When trigonal SbS in P3̄m1, no. 164 (sheared by +2.25% between the [112̄0] and [0001] axes) is calculated with vdW-DF3-opt1, the theoretical band gap is 0.00 eV.
We ran DFT (r2SCAN) on cubic HfK₂TeO₆ in Fm3̄m, no. 225 (+2.4% [001] uniaxial strain) and found that its lowest optical phonon at the zone centre (negative if imaginary) is 129.8 cm⁻¹, its mean electronic relative permittivity is 3.881, its long-wavelength refractive index (mean over directions) is 1.970 and its birefringence (extraordinary less ordinary index) is 0.009.
We ran r2SCAN+SOC on tetragonal AgAuZrHf in P4mm, no. 99 and found that its density of states within about 0.2 eV of the Fermi level is 0.512 states/eV per atom and its mean Fermi velocity is 4.650 10⁵ m/s.
We ran PET-OMAD-S (machine-learned potential) on hexagonal tin monoarsenide (SnAs) in P6₃/mmc, no. 194 and found that its elastic constant C44 is 41.94 GPa, its Poisson's ratio (Hill average) is 0.302, its longitudinal speed of sound in a polycrystal is 3.971 km/s, its transverse speed of sound in a polycrystal is 2.115 km/s and its elastic Debye temperature is 244.8 K. When SnAs (Fm-3m) is measured, the Debye temperature is 235 K (calorimetric).
We ran DFT-LDA on Ti2PdFeZn2In2 in P-4m2 and found that its magnetic moment is 0.10 μB/atom.
We ran DFT-LDA on orthorhombic AlRhRu in Cmcm, no. 63 (constrained to the RuCoAl lattice) and found that its density of states within about 0.2 eV of the Fermi level is 0.966 states/eV per atom.
When trigonal Ga₃AuSc₂ in P3m1, no. 156 is calculated with PET-MAD-S 1.6 (machine-learned potential), the lowest optical phonon at the zone centre (negative if imaginary) is 95.90 cm⁻¹.
We ran hybrid DFT (HSE06) on hexagonal strontia (SrO) in P6₃/mmc, no. 194 (initial structure: wurtzite) (remark: doubtful: it includes the strain energy of another functional's geometry) and found that its energy relative to the rocksalt structure is 63.70 meV/atom.
We ran PET-OMat-S (machine-learned potential) on Mg3ZrIr4 in Im-3m and found that its volume is 15.8 Å³/atom.
When rhombohedral Mn₃CrTa₂ in R3̄m, no. 166 is calculated with DFT (r2SCAN) (remark: doubtful), the elastic constant C13 is 81.88 GPa, the elastic constant C33 is 319.5 GPa, the elastic constant C44 is 106.0 GPa, the largest spin moment on one atom is 2.335 μB, the Poisson's ratio (Hill average) is 0.202 and the longitudinal speed of sound in a polycrystal is 5.284 km/s.
When cubic ZnMnIn₂F₆ in Fm3̄m, no. 225 (+2% biaxial strain in (110), no Poisson relaxation) is calculated with DFT (PBEsol), the magnetic moment is 0.50 μB/atom.
We ran DFT (PBEsol) on tetragonal tetrapalladium sulfide (Pd₄S) in P4̄2₁c, no. 114 (+1% [110] uniaxial strain) and found that its volume is 14.5 Å³/atom.
We ran PBEsol+DMFT on L12 Mn₃Ge (-1.2% [001] uniaxial strain) and found that its largest lasting moment of a d shell in the paramagnet is 2.855 μB and its largest instantaneous moment of a d shell is 3.209 μB.
When α-iron disilicide (+2% strain along the [001] axis, no transverse cell relaxation) is calculated with DFT (PBEsol) (remark: without LO-TO splitting), the highest zone-center phonon is 514 cm-1.
We ran PET-OMat-S (machine-learned potential) on cubic PdHfGe in F4̄3m, no. 216 and found that its formation energy is -0.72 eV/atom.
When tetragonal Al₂ScN₃ in I4̄m2, no. 119 (-1% [001] uniaxial strain) is calculated with DFT (r2SCAN), the volume is 11.7 Å³/atom.